Calculated properties

HSE06@PBE predicts that Mg2AsI (R3m, no. 160) has a calculated minimum vertical band gap of 1.518 eV.
r²SCAN predicts that ordered Hf0.5Zr0.5MoN2 (Pmm2, no. 25) (+2% biaxial strain in (001), no Poisson relaxation) has an average DOS within approximately ±0.2 eV of the Fermi level of 0.255 states/eV per atom, a strain energy of 18.78 meV per atom and an average in-plane normal stress (+ tensile, − compressive) of 13.47 GPa.
PET-MAD-S 1.6 (machine-learned potential) predicts that SrPbTi2O6 (P4/mmm, no. 123) (+1.5% isotropic strain within the (001) plane) has a softest optical mode frequency at q = 0 (negative if unstable) of -199.2 cm^-1.
PBEsol predicts that YSc2AlN4 (P2/m, no. 10) (uniaxial strain ∥ [010]: -4.5%, transverse dimensions constant) has a strain energy of 32.04 meV per atom and an axial stress under uniaxial loading (tensile positive) of -20.59 GPa.
r²SCAN predicts that MoAl2 (Fm-3m, no. 225) (remark: doubtful) has a softest optical mode frequency at q = 0 (negative if unstable) of 273.8 cm^-1.
rev-vdW-DF2 gives TaW (Cmmm, no. 65) (+1.2% isotropic strain within the (001) plane) an average volume per atom of 17.0 Å^3/atom.
rVV10 predicts that ScGe2SbTe5 (P3m1, no. 156) has a unit cell dimension a of 4.284 Å, a c lattice constant of 17.28 Å, a mass density of 5.744 g/cm^3, a mean distance to the closest neighbouring atom of 2.963 Å, a shortest center-to-vertex distance in the Te coordination polyhedron of 2.924 Å and a maximum distance from Te to its first-shell neighbors of 3.181 Å.
HSEsol predicts that ordered Cd0.5Zn0.5O (P3m1, no. 156) (+1.5% biaxial strain in (10-10), no Poisson relaxation) (remark: doubtful: it includes the strain energy of another functional's geometry) has a strain energy of 14.32 meV per atom.
PET-OMat-S (machine-learned potential) predicts that ordered KAgSe0.5Te0.5 (P4mm, no. 99) (+1% isotropic strain within the (001) plane) (remark: without LO-TO splitting) has an ω_max(Γ) of 126 cm^-1.
revPBE gives B2 nitinol an average volume per atom of 13.9 Å^3/atom. In experiments on TiNi (P21/m), the volume is 13.69 Å³/atom (diffraction).
r²SCAN predicts that a 2D sheet of Ge2Bi2S5 has an ionization potential (IP) of 5.92 eV.
GFN1-xTB (tight binding) gives ordered Ge0.75Si0.25 (P3m1, no. 156) ([0001]–[11-20] shear strain: +2.25%) a softest optical mode frequency at q = 0 (negative if unstable) of 54.35 cm^-1.